First-principles data

* CuSiO$_3$ [Pmma], point defect Fe$_\text{Cu}$, 1 in 8: r²SCAN+rVV10 (remark: not the ground state) total spin moment m$_s$ of the cell 11 μ_B, maximum atom-resolved spin moment 3.583 μ_B
* CaRh$_2$GaGe (100) surface [I4mm], 8.3 Å film: GGA-PBEsol density of states N(E) averaged over approximately E$_F$ ± 0.2 eV 0.593 states/eV per atom
* Hf3ZrN4 [R3m], neutral Hf vacancy (site 1 of 3), 32-atom cell, from the pure elements: PET-OMAD-S (machine-learned potential) defect formation energy 3.5 eV
* Bi2SSeTe [C2/m]: r²SCAN+D3(BJ) theoretical density 7.224 g/cc, mean nearest-neighbor separation 2.906 Å, unit cell dimension a 20.15 Å, b lattice parameter 4.173 Å, c-axis lattice parameter 7.217 Å, lattice angle β of the conventional cell 95.84 °
* NbMoCr$_4$ [F$\bar{4}$3m], vanadium incorporated on the Mo sublattice, 1 in 4: AM05 density of states N(E) averaged over approximately E$_F$ ± 0.4 eV 1.278 states/eV per atom
* MgPd3O6 [Cmmm], Au substituting for Pd (6-fold site), 1 in 12: r²SCAN total spin moment m$_s$ of the cell 1 μ_B, maximum atom-resolved spin moment 0.303 μ_B
* InAt$_3$ [C2/m]: HSE06+D3 calculated direct gap E$_g$,dir 1.880 eV, hole effective mass (harmonic mean over directions) 0.996 m₀
* RhNi$_5$Cu$_6$ (001) surface [P2/m], 6.1 Å film: GGA-PBEsol surface energy 2.0 J m-2
* Fe5Al8 [I-43m], Au substituting for Fe (12-fold site), 1 in 10: r²SCAN substitution energy 0.8 eV
* Ga$_2$Al$_4$N$_3$P$_3$ [Cm], point defect V$_\text{N}^{0}$ (site 2 of 3), 24-atom cell: r²SCAN+D3(BJ) calculated HOMO-LUMO gap 0.000 eV
* LaCrS$_3$ (001) surface [Pnma], 19.4 Å film: GGA-PBEsol workfunction 4.5 eV
* La$_3$Cu [P4/mmm]: optB88-vdW (remark: doubtful: it includes the strain energy of another functional's geometry) formation enthalpy -0.1 eV atom⁻¹
* InSe2 [C2/m], sheet, 3 layers: HSE03 calculated direct gap E$_g$,dir 1.243 eV
* RbKC2 [Pnma]: HISS calculated direct gap E$_g$,dir 5.676 eV, hole effective mass (harmonic mean over directions) 2.353 m₀
* tetragonal VIr, point defect Fe$_\text{Ir}$, 1 in 16: GGA-PBEsol substitution energy 1.0 eV
* Ni$_2$In$_3$ [P$\bar{3}$m1], point defect Au$_\text{Ni}$, 1 in 12: GGA-PBEsol substitution energy 0.2 eV
* VMoO5 [P4/n]: WC (remark: doubtful) density of states N(E) averaged over approximately E$_F$ ± 0.4 eV 0.231 states/eV per atom, spin polarisation of the electronic states near the Fermi level 25.41 %, maximum atom-resolved spin moment 0.393 μ_B [observed: ordered moment = 0.41 μB (for V, 2 K, neutron powder diffraction)]
* hexagonal LiO [P6$_3$/mmc], point defect Co$_\text{Li}$ (site 1 of 2), 1 in 36: r²SCAN+rVV10 total spin moment m$_s$ of the cell 2 μ_B, maximum atom-resolved spin moment 1.914 μ_B
* BeAg2SiS4 [I-4], B substituting for Si, 1 in 5: mBEEF (remark: doubtful: it includes the strain energy of another functional's geometry) substitution energy 2.1 eV
* Y$_3$RhGa$_3$Si$_2$ [P31m]: AM05 density of states N(E) averaged over approximately E$_F$ ± 0.4 eV 0.324 states/eV per atom
* MgScZr$_2$ (110) surface [P4mm], 6.7 Å film: HSE (remark: doubtful: it includes the strain energy of another functional's geometry) surface energy 1.4 J m-2
* Sc5Si2Bi [Fmmm], Zn substituting for Si, 1 in 8: HSE substitution energy 1.2 eV
* LaZrPd$_2$Sb$_2$ [P$\bar{3}$m1]: GGA-PBEsol volume per atom 22 Å^3/atom
* Ca$_4$IrPt (001) surface [C2/c], 10.5 Å film: r²SCAN surface energy 0.9 J m-2
* Sr2Pd3P3 [Immm]: SOGGA11 density of states N(E) averaged over approximately E$_F$ ± 0.4 eV 0.407 states/eV per atom
* Y$_2$Sc$_3$GaN$_6$ (100) surface [C2/m], 6.9 Å film: r²SCAN ionization potential (IP) 3.0 eV
* Cs$_5$AuAs$_2$ (11$\bar{2}$0) surface [R$\bar{3}$m], 12.3 Å film: HSE12 ionization potential (IP) 2.0 eV
* In$_2$GeGa$_2$Te$_5$ [Cm], point defect Pb$_\text{Ga}$ (site 2 of 2), 1 in 6: GGA-PBEsol substitution energy 0.0 eV
* TiAlN [I$\bar{4}$m2], point defect V$_\text{Al}^{0}$, 30-atom cell: r²SCAN average outward displacement of the defect's nearest neighbors 0.115 Å, greatest distance moved by any host atom 0.195 Å
* Bi$_3$InSb$_2$Te$_9$, point defect V$_\text{Te}^{0}$ (site 2 of 9) in a sheet, 30-atom cell, from the pure elements: GGA-PBEsol defect formation energy 1.4 eV
* PdIn$_2$ (100) surface [I4/mcm], 13.1 Å film: GGA-PBEsol density of states N(E) averaged over approximately E$_F$ ± 0.2 eV 0.435 states/eV per atom
* PbFI [P4/nmm], sheet, 2 layers: vdW-DF-cx ionization potential (IP) 6.5 eV